First-principles data

* Cs4SiBr3 in P-42m: HSE06 computed band gap 1.51 eV
* Bi2SnO6 in P312: r2SCAN bulk modulus B_0 133 GPa
* Cu2NiWO5 in P-1: r2SCAN+U mean atomic volume 11.6 Å³/atom
* ZrNbMn4 in R3m, (01-12) surface: r2SCAN+rVV10 E_surf 2.40 J m⁻²
* Co4GaGe3 in R3: r2SCAN mass density 8.87 g/cc, energy relative to competing phases 39 meV atom⁻¹, E_coh 4.26 eV atom⁻¹, electronic DOS g(E_F) 0.19 per eV per atom
* CrOsO4 in P2/c: r2SCAN+U formation energy per atom -1.69 eV atom⁻¹
* CaCr2O4 in Pmma: r2SCAN bulk modulus B_0 139 GPa; vs experiment: CaCr2O4 (Pnma): bulk modulus = 183 GPa (295 K, synchrotron X-ray diffraction to 16.2 GPa)
* Re3Tc5OsGe in Pm: the RPA on the bulk modulus (on r2SCAN's orbitals) B_RPA 333 GPa